Calculated properties

* Ge₃Se₂SnTe₂ [R3m], -1.5% [11̄00] uniaxial strain: r2SCAN+rVV10 unit cell dimension a 4.080 angstrom, lattice parameter c 43.00 angstrom, density 5.968 g cm⁻³, mean distance to the closest neighbouring atom 2.753 angstrom, shortest Ge–neighbor distance in the first coordination shell 2.656 angstrom, largest Ge–ligand distance in the first coordination shell 3.206 angstrom
* GaO₂V [R3̄m]: r2SCAN meta-GGA unit cell dimension a 2.791 angstrom, lattice parameter c 19.54 angstrom, density 5.768 g cm⁻³, mean distance to the closest neighbouring atom 2.009 angstrom
* ZrAl3-type Pd3In [I4/mmm], -1% biaxial strain in the (110) plane: r2SCAN meta-GGA unit cell dimension a 4.093 angstrom, lattice parameter c 15.21 angstrom, density 11.32 g cm⁻³, mean distance to the closest neighbouring atom 2.789 angstrom, shortest In–neighbor distance in the first coordination shell 2.792 angstrom, largest In–ligand distance in the first coordination shell 2.926 angstrom
* K2PtI6 [P4/mnc]: DFT (PBEsol) unit cell dimension a 7.417 angstrom, lattice parameter c 11.88 angstrom, density 5.258 g cm⁻³, mean distance to the closest neighbouring atom 2.887 angstrom [expt.: a = 7.717, c = 11.454 Å (diffraction); K2PtI6 (Fm-3m): density 5.18 g/cm³]
* In₃Rh₂Ru [P4/mmm]: r2SCAN meta-GGA unit cell dimension a 3.215 angstrom, lattice parameter c 9.572 angstrom, density 10.93 g cm⁻³, mean distance to the closest neighbouring atom 2.765 angstrom
* Ni3Sn4 [C2/m], -2.4% uniaxial strain along [100]: r2SCAN meta-GGA unit cell dimension a 11.89 angstrom, b lattice parameter 4.091 angstrom, lattice parameter c 5.231 angstrom, density 8.804 g cm⁻³, mean distance to the closest neighbouring atom 2.578 angstrom, shortest Sn–neighbor distance in the first coordination shell 2.507 angstrom [expt.: Ni3Sn4 (C2/m): a = 12.214, b = 4.06, c = 5.219 Å (diffraction, on the paper's own axes); unstrained Ni3Sn4 (C2/m): density 8.65 g/cm³ (298 K)]
* InBi [P4/nmm]: DFT (PBEsol) unit cell dimension a 4.884 angstrom, lattice parameter c 4.910 angstrom, density 9.179 g cm⁻³, mean distance to the closest neighbouring atom 3.113 angstrom, shortest In–neighbor distance in the first coordination shell 3.113 angstrom, largest In–ligand distance in the first coordination shell 3.853 angstrom [expt.: a = 5.015 Å (tetragonal PbO (B10) type, X-ray diffraction)]
* C₄F₆ [R3̄m]: HSE06+D3 unit cell dimension a 7.756 angstrom, lattice parameter c 8.025 angstrom, density 1.931 g cm⁻³, mean distance to the closest neighbouring atom 1.312 angstrom, shortest F–neighbor distance in the first coordination shell 1.342 angstrom, largest F–ligand distance in the first coordination shell 1.342 angstrom
* MoPt₂ [Immm], external pressure of 4 GPa: r2SCAN meta-GGA unit cell dimension a 2.744 angstrom, b lattice parameter 3.941 angstrom, lattice parameter c 8.269 angstrom, density 18.05 g cm⁻³, mean distance to the closest neighbouring atom 2.717 angstrom, shortest Mo–neighbor distance in the first coordination shell 2.744 angstrom [expt.: MoPt2 (Immm): a = 2.748, b = 3.915, c = 8.238 Å (diffraction, on the paper's own axes)]
* BiBr₆InK₂ [R3]: DFT (PBEsol) unit cell dimension a 7.951 angstrom, lattice parameter c 20.58 angstrom, density 3.897 g cm⁻³, mean distance to the closest neighbouring atom 2.975 angstrom
* Sr2Pt4SnGeSi2 [P-4m2], at 16 GPa: r2SCAN meta-GGA unit cell dimension a 4.209 angstrom, lattice parameter c 10.03 angstrom, density 11.24 g cm⁻³, mean distance to the closest neighbouring atom 2.556 angstrom, shortest Si–neighbor distance in the first coordination shell 2.307 angstrom, largest Si–ligand distance in the first coordination shell 2.421 angstrom
* As₂Ni₃P₅Sn [P2₁/m]: DFT (PBE) unit cell dimension a 6.190 angstrom, b lattice parameter 10.26 angstrom, lattice parameter c 6.358 angstrom, conventional-cell β 109.8 °
* VZrS2Se2 [P-3m1], at 3 GPa: rev-vdW-DF2 unit cell dimension a 3.470 angstrom, lattice parameter c 11.32 angstrom, density 5.125 g cm⁻³, mean distance to the closest neighbouring atom 2.516 angstrom, shortest Zr–neighbor distance in the first coordination shell 2.529 angstrom, largest Zr–ligand distance in the first coordination shell 2.529 angstrom
* N₄Zr₅ [R3̄m], external pressure of 10 GPa: r2SCAN meta-GGA unit cell dimension a 3.196 angstrom, lattice parameter c 39.33 angstrom, density 7.335 g cm⁻³, mean distance to the closest neighbouring atom 2.251 angstrom, shortest N–neighbor distance in the first coordination shell 2.227 angstrom, largest N–ligand distance in the first coordination shell 2.284 angstrom
* Ni₂PdSi₂ [I4/mmm]: r2SCAN meta-GGA unit cell dimension a 3.594 angstrom, lattice parameter c 10.04 angstrom, density 7.166 g cm⁻³, mean distance to the closest neighbouring atom 2.368 angstrom, shortest Si–neighbor distance in the first coordination shell 2.264 angstrom, largest Si–ligand distance in the first coordination shell 2.268 angstrom
* Bi₅La₆Sb [C2/m], +1.5% [100] uniaxial strain: r2SCAN meta-GGA unit cell dimension a 8.254 angstrom, b lattice parameter 14.04 angstrom, lattice parameter c 8.091 angstrom, density 7.514 g cm⁻³, mean distance to the closest neighbouring atom 3.312 angstrom, shortest Sb–neighbor distance in the first coordination shell 3.299 angstrom
* ordered In₀.₅Ga₀.₅Bi [C2/m]: r2SCAN meta-GGA unit cell dimension a 6.964 angstrom, b lattice parameter 5.425 angstrom, lattice parameter c 12.05 angstrom, density 8.793 g cm⁻³, mean distance to the closest neighbouring atom 2.890 angstrom, conventional-cell β 92.13 °
* Ag₂CeN₂ [P3̄m1]: r2SCAN meta-GGA unit cell dimension a 3.630 angstrom, lattice parameter c 6.622 angstrom, density 8.434 g cm⁻³, mean distance to the closest neighbouring atom 2.411 angstrom, shortest N–neighbor distance in the first coordination shell 2.398 angstrom, largest N–ligand distance in the first coordination shell 2.431 angstrom
* Br₄InNa₂Tl [P2/m], P2/m chemical order, 46% hetero-pairs: DFT (PBEsol) unit cell dimension a 7.526 angstrom, b lattice parameter 4.345 angstrom, lattice parameter c 7.837 angstrom, density 4.684 g cm⁻³, mean distance to the closest neighbouring atom 3.057 angstrom
* ordered Sn₀.₆Ge₀.₁Si₀.₃ [R3m], biaxially strained by +3% in the (0001) plane: r2SCAN meta-GGA unit cell dimension a 4.469 angstrom, lattice parameter c 52.85 angstrom, density 4.737 g cm⁻³, mean distance to the closest neighbouring atom 2.633 angstrom, shortest Si–neighbor distance in the first coordination shell 2.410 angstrom, largest Si–ligand distance in the first coordination shell 2.699 angstrom
* Co₄Ir [C2/m], -0.8% [100] uniaxial strain: DFT (PBEsol) unit cell dimension a 8.254 angstrom, b lattice parameter 2.554 angstrom, lattice parameter c 6.117 angstrom, density 12.77 g cm⁻³, mean distance to the closest neighbouring atom 2.438 angstrom, shortest Co–neighbor distance in the first coordination shell 2.420 angstrom
* Ge₂N₂O [Imm2], biaxially strained by -1% in the (100) plane: DFT (PBEsol) unit cell dimension a 3.074 angstrom, b lattice parameter 9.139 angstrom, lattice parameter c 4.830 angstrom, density 4.632 g cm⁻³, mean distance to the closest neighbouring atom 1.791 angstrom, shortest O–neighbor distance in the first coordination shell 1.765 angstrom
* Nb5MoSn2 [P-4m2], -1% biaxial strain in the (001) plane: r2SCAN meta-GGA unit cell dimension a 5.204 angstrom, lattice parameter c 5.316 angstrom, density 9.204 g cm⁻³, mean distance to the closest neighbouring atom 2.675 angstrom, shortest Nb–neighbor distance in the first coordination shell 2.562 angstrom, largest Nb–ligand distance in the first coordination shell 3.264 angstrom
* CrMn₂Ni [Fm3̄m]: r2SCAN meta-GGA (remark: doubtful) unit cell dimension a 5.889 angstrom, density 7.174 g cm⁻³, mean distance to the closest neighbouring atom 2.550 angstrom
* AgAlPtRh [F4̄3m], external pressure of 10 GPa: r2SCAN meta-GGA unit cell dimension a 6.129 angstrom, density 12.49 g cm⁻³, mean distance to the closest neighbouring atom 2.654 angstrom, shortest Pt–neighbor distance in the first coordination shell 2.654 angstrom, largest Pt–ligand distance in the first coordination shell 2.654 angstrom, volume change -4.652 %
* AlGa₃SSe₃ [P3m1], biaxially strained by -0.75% in the (0001) plane: HSE06+D3 unit cell dimension a 3.681 angstrom, lattice parameter c 32.77 angstrom, density 4.363 g cm⁻³, mean distance to the closest neighbouring atom 2.413 angstrom, shortest Ga–neighbor distance in the first coordination shell 2.357 angstrom, largest Ga–ligand distance in the first coordination shell 2.503 angstrom
* Li₂O₇Si₃ [Pbcm], -1.6% [100] uniaxial strain: HSE06 hybrid DFT unit cell dimension a 5.892 angstrom, b lattice parameter 4.907 angstrom, lattice parameter c 19.80 angstrom, density 2.438 g cm⁻³, mean distance to the closest neighbouring atom 1.652 angstrom, shortest O–neighbor distance in the first coordination shell 1.577 angstrom [expt.: Li2O7Si3 (Pbcm): a = 5.997, b = 4.869, c = 19.648 Å (298 K, diffraction, on the paper's own axes)]
* Ni₂PdPt₂Ru [P4/mmm], biaxially strained by +1% in the (001) plane: DFT (PBEsol) unit cell dimension a 2.717 angstrom, lattice parameter c 10.78 angstrom, density 14.92 g cm⁻³, mean distance to the closest neighbouring atom 2.613 angstrom, shortest Ru–neighbor distance in the first coordination shell 2.696 angstrom, largest Ru–ligand distance in the first coordination shell 2.717 angstrom
* F₂I₂Ru [Cmmm]: r2SCAN+rVV10 unit cell dimension a 7.559 angstrom, b lattice parameter 7.743 angstrom, lattice parameter c 3.925 angstrom, density 5.679 g cm⁻³, mean distance to the closest neighbouring atom 2.210 angstrom
* Ag3PS4 [Pmn21], -2.4% uniaxial strain along [010]: r2SCAN meta-GGA unit cell dimension a 7.683 angstrom, b lattice parameter 6.768 angstrom, lattice parameter c 6.584 angstrom, density 4.684 g cm⁻³, mean distance to the closest neighbouring atom 2.227 angstrom, shortest S–neighbor distance in the first coordination shell 2.041 angstrom [expt.: Ag3PS4 (Pmn21): a = 7.638, b = 6.853, c = 6.498 Å (single crystal, 296 K, single-crystal XRD, on the paper's own axes)]
* Ga₂GeIn₂SnTe₆ [Amm2]: r2SCAN meta-GGA unit cell dimension a 6.049 angstrom, b lattice parameter 6.076 angstrom, lattice parameter c 18.81 angstrom, density 6.369 g cm⁻³, mean distance to the closest neighbouring atom 2.945 angstrom
* C₄Nb₆TaW [P3m1], external pressure of 4 GPa: r2SCAN meta-GGA unit cell dimension a 3.105 angstrom, lattice parameter c 19.60 angstrom, density 9.844 g cm⁻³, mean distance to the closest neighbouring atom 2.173 angstrom, shortest Ta–neighbor distance in the first coordination shell 2.175 angstrom, largest Ta–ligand distance in the first coordination shell 2.175 angstrom